formula, symmetry, theory, superconducting temperature by anisotropic Eliashberg theory [K], experiment
rhombohedral Sn3Pt15Ti2, #166, anisotropic Eliashberg theory in PBEsol, 0.0, -
monoclinic NbTi3Hf2N6, #12, anisotropic Eliashberg theory in PBEsol, 15.1, -
cubic AlNiSi, #216, anisotropic Eliashberg theory in PBEsol, 0.1, -
rock-salt scandium monoselenide, -, anisotropic Eliashberg theory in PBEsol, 7.9, -
C14 MoBe2, P63/mmc, anisotropic Eliashberg theory in PBEsol, 0.3, -
trigonal ordered Ba0.75Sr0.25Si2, #164, anisotropic Eliashberg theory in PBEsol, 0.0, -
SrGaSn, P3m1, anisotropic Eliashberg theory in PBEsol, 4.2, -
cubic GaCoV6, #200, anisotropic Eliashberg theory in PBEsol, 16.4, -
cubic Ti8N7, #225, anisotropic Eliashberg theory in PBEsol, 18.8, -
orthorhombic LiC5, #65, anisotropic Eliashberg theory in PBEsol, 0.5, -
C14 Laves phase ScTc2, P63/mmc, anisotropic Eliashberg theory in PBEsol, 20.3, superconducting temperature = 10.9 K
Rb3Po4O12, Im-3m, anisotropic Eliashberg theory in PBEsol, 6.2, -